MEAM (force field) predicts that hcp Ir (space group P63/mmc) has a cell volume per atom of 14.2 A^3/atom. In experiments on Ir (Fm-3m), the volume is 14.15 Å³/atom (diffraction).

DFT (PBEsol) gives Zn2Cd2SSeTe2 (space group Pmm2) a cell volume per atom of 26.9 A^3/atom.

SevenNet-l3i5 (machine-learned potential) predicts that RuCuAl$_{2}$ (space group P4/mmm) has a cell volume per atom of 13.7 A^3/atom.

DFT (PBEsol) predicts that Si2CGe (space group R3m) has a cell volume per atom of 15.8 A^3/atom.

GFN1-xTB (tight binding) predicts that Si$_{4}$GeC (space group Pm) has a cell volume per atom of 17.9 A^3/atom.

PET-OMat-S (machine-learned potential) gives VPtSi (space group F$\bar{4}$3m) a cell volume per atom of 16.5 A^3/atom.

r2SCAN+D3(BJ) predicts that WMoSe$_{4}$ (space group Pmma) has a cell volume per atom of 20.5 A^3/atom.

DFT (PBEsol) gives Cd2SeTe (space group P4/nmm) a cell volume per atom of 24.8 A^3/atom.

DFT-LDA predicts that TiSi (space group Cmmm) has a cell volume per atom of 13.8 A^3/atom.

DFT (PBE) gives Ni3Fe (space group I4/mmm) a cell volume per atom of 11.1 A^3/atom. As measured, Ni3Fe (Pm-3m) has a volume of 11.14 Å³/atom (diffraction).

MACE-MPA-0 (machine-learned potential) gives LaB$_{2}$O$_{4}$Br (space group P$\bar{1}$) a cell volume per atom of 14.5 A^3/atom.

DFT (PBE) gives TaNbSb$_{2}$O$_{10}$ (space group P1) a cell volume per atom of 12.2 A^3/atom.

PET-OMat-S+D3(BJ) (machine-learned potential) gives Ga$_{4}$Al$_{3}$InN$_{8}$ (space group R$\bar{3}$m) a cell volume per atom of 9.5 A^3/atom.

MACE-MPA-0 (machine-learned potential) predicts that Cd₂SeSO₈ (space group Amm2) has a cell volume per atom of 14.6 A^3/atom.

PBE+D3(BJ) predicts that BiBr$_{3}$ (space group C2/m) has a cell volume per atom of 35.4 A^3/atom. In experiments on it, the volume is 36.37 Å³/atom (diffraction).

PET-OMAD-S (machine-learned potential) gives SnSiO$_{4}$ (space group P$\bar{4}$2$_{1}$m) a cell volume per atom of 9.9 A^3/atom.

MACE-MPA-0 (machine-learned potential) gives CuAl7 (space group Cmmm) a cell volume per atom of 15.8 A^3/atom.

GFN1-xTB (tight binding) predicts that SiGeC$_{2}$ (space group P31m) has a cell volume per atom of 12.2 A^3/atom.

DFT (PBE) predicts that tetragonal WSi$_{2}$ (space group I4/mmm) has a cell volume per atom of 13.7 A^3/atom. When it is measured, the volume is 13.48 Å³/atom (diffraction).

MEAM (force field) predicts that Mg (space group Im$\bar{3}$m) has a cell volume per atom of 22.8 A^3/atom. Experiment gives Mg (P63/mmc) a volume of 23.79 Å³/atom (diffraction).

r2SCAN meta-GGA predicts that LuOs2 (space group P63/mmc) has a cell volume per atom of 17.3 A^3/atom.

DFT (PBE) gives NaBaGa$_{3}$P$_{4}$ (space group P$\bar{4}$3m) a cell volume per atom of 26.8 A^3/atom.

MACE-MPA-0 (machine-learned potential) gives WGeSi (space group Cm) a cell volume per atom of 14.4 A^3/atom.

r2SCAN meta-GGA gives spinel CdAl$_{2}$S$_{4}$ (space group Fd$\bar{3}$m) a cell volume per atom of 19.5 A^3/atom. Measurements on CdAl2S4 (I-4) find a volume of 22.82 Å³/atom (diffraction).

PET-OMat-S (machine-learned potential) gives HfVSi$_{4}$ (space group Amm2) a cell volume per atom of 14.8 A^3/atom.

PET-MAD-S 1.6 (machine-learned potential) predicts that LaRhO$_{3}$ (space group Pnma) has a cell volume per atom of 12.5 A^3/atom. When it is measured, the volume is 12.43 Å³/atom (294 K, diffraction).

r2SCAN meta-GGA gives IrPd (space group P4/mmm) a cell volume per atom of 14.5 A^3/atom.

r2SCAN meta-GGA predicts that bcc Fe has a cell volume per atom of 11.8 A^3/atom. As measured, it has a volume of 11.70 Å³/atom (8 K, diffraction).

DFT (PBEsol) predicts that Ti2SiGe (space group C2/m) has a cell volume per atom of 14.9 A^3/atom.

PET-OMat-S (machine-learned potential) predicts that Ni$_{3}$Cu (space group I4/mmm) has a cell volume per atom of 11.0 A^3/atom.

MACE-MPA-0 (machine-learned potential) predicts that AlInGa₂Zn₂O₈ (space group Pm) has a cell volume per atom of 11.4 A^3/atom.

PET-OMAD-S (machine-learned potential) gives In$_{6}$Al$_{5}$GaP$_{10}$As$_{2}$ (space group P1) a cell volume per atom of 23.1 A^3/atom.